First-principles data

Formula  Symmetry  System  Method  Volume [Å³/atom]  observed
β-ZrSi  Cmcm  +0.75% uniaxial strain along [100]  r2SCAN-L  17.7  unstrained ZrSi (Cmcm): volume 17.49 Å³/atom (diffraction)
Be2 S1 Te3 Zn2  Pmm2, orthorhombic  at 1 GPa  PBEsol  22.3  -